Within DFT-PBEsol, the La-Ag-Al-Sn compound La₄AgAlSn₂ (C2/m) is found to have a density of states within about 0.2 eV of the Fermi level of 0.701 states/eV per atom.
the zinc gallium selenide ZnGa₂Se₄ (Ama2) was studied in PET-OMat-S (machine-learned potential), where its formation energy equals -0.6 eV/atom.
the tantalum vanadium nitride TaVN₂ (P4/mmm) was studied in MACE-MPA-0 (machine-learned potential) (remark: not the ground state), where its formation energy equals -1.0 eV/atom.
the Tl-In compound TlIn₂ (P6/mmm) (at the lattice parameters of TlBi₂) was studied in DFT (r2SCAN) (remark: doubtful), where its density of states within about 0.2 eV of the Fermi level equals 0.523 states/eV per atom and its mean Fermi velocity equals 8.813 10⁵ m/s.
A 2D sheet of rhodium oxide RhO₂ (ε_biax = +1% in plane) was studied in DFT-PBE (remark: without LO-TO splitting), where its highest zone-center phonon frequency equals 514 cm-1.
Within MEAM (force field), 21R-SiC (R3m) (uniaxially strained by +4.5% along [1-100], zero transverse strain) is found to have an energy relative to the unstrained cell of 26.65 meV/atom and a uniaxial stress, positive in tension of 17.80 GPa.
the magnesium lead oxide MgPbO₂ (P4mm) was studied in DFT (LDA) (remark: doubtful: it includes the strain energy of another functional's geometry), where its formation energy equals -1.9 eV/atom.
the Au-In-Sn compound Au₂InSn (P4/mmm) was studied in DFT-PBE (remark: doubtful), where its density of states within about 0.2 eV of the Fermi level equals 0.352 states/eV per atom.
Within DFT-PBE, Cu (Fm-3m) (biaxially strained by +3% in the (110) plane) is found to have a volume of 12 Å³/atom. Measurements on unstrained Cu (Fm-3m) find a volume of 11.81 Å³/atom (diffraction).
Hf₃Co₃GeSi₂ (P-6) was studied in DFT (r2SCAN), where its density of states within about 0.2 eV of the Fermi level equals 0.615 states/eV per atom.
Within LAK, the Ti-W-Ag-Cu compound TiWAgCu₂ (I4mm) is found to have a formation energy of 0.3 eV/atom.
Within DFT-PBE, Ba₂OSe (P3m1) (at the lattice parameters of Ba₂OTe) is found to have a theoretical band gap of 1.7 eV.
Within PBE+D3(BJ), MoCrO₃S₃ (Pm) (pressure: 1.5 GPa) is found to have a lattice constant a of 5.138 Å, a lattice constant b of 5.949 Å, a lattice constant c of 5.357 Å, a density of 3.271 g/cm³, a mean distance to the nearest neighbour of 1.856 Å and a shortest distance from S to its first shell of neighbours of 2.003 Å.
Within PBE+D3(BJ), the potassium sodium lithium selenide KNaLi₂Se₂ (P4mm) (biaxially strained by -1% in the (001) plane) is found to have a theoretical smallest direct gap of 2.374 eV.
A sheet of Hf2Se3S (-1.6% uniaxial strain along a shortest lattice vector) was studied in DFT-PBE, where its hole mass (harmonic mean over directions) equals 0.183 m_e, its energy relative to the unstrained cell equals 2.440 meV/atom and its uniaxial stress, positive in tension equals -1.188 N/m.
NdAlO₃ perovskite (R-3c) was studied in MACE-MPA-0 (machine-learned potential), where its formation energy equals -3.4 eV/atom. As measured, NdAlO3 (R-3c) has a formation enthalpy of -1794.1 kJ/mol, or -3.7189 eV/atom (perovskite, 298 K).
Within revPBE, hexagonal diamond Si (P6₃/mmc) (biaxially strained by -0.75% in the (0001) plane) (remark: without LO-TO splitting) is found to have a highest zone-center phonon frequency of 502 cm-1. Measurements on unstrained Si (4-layer polytype, P63/mmc) find a highest zone-centre phonon of 516 cm⁻¹ (powder, Raman at room temperature).
Within DFT (LDA), Sn₂CGe (P-6m2) is found to have a lowest optical phonon at the zone centre (negative if imaginary) of -177.5 cm⁻¹.
Within DFT-PBE, the hafnium titanium oxide HfTi₃O₈ (Cm) (biaxially strained by +2% in the (100) plane) is found to have a theoretical smallest direct gap of 2.419 eV.
the hafnium zirconium titanium oxide HfZrTi₂O₈ (Pmm2) was studied in RPBE (remark: doubtful: it includes the strain energy of another functional's geometry), where its formation energy equals -3.1 eV/atom.
the indium tantalum selenide InTaSe₄ (P-6m2) (pressure: 0.5 GPa) was studied in optB88-vdW, where its density of states within about 0.2 eV of the Fermi level equals 0.815 states/eV per atom.
SnSi₅C₆ (P3m1) (ε_biax = +2.4% in the (0001) plane, all other strains zero) was studied in DFT-PBE, where its mean electron effective mass equals 0.40 m_e.
W₂Mo₂Ge₃Si₅ (Pm) (+1% axial strain in the [010] direction) was studied in DFT-PBEsol, where its lattice constant a equals 4.585 Å, its lattice constant b equals 4.630 Å, its lattice constant c equals 7.934 Å, its density equals 9.049 g/cm³, its mean distance to the nearest neighbour equals 2.600 Å and its shortest distance from W to its first shell of neighbours equals 2.593 Å.
A 2D sheet of SnSSe was studied in hybrid DFT (HSE06), where its theoretical smallest direct gap equals 1.202 eV.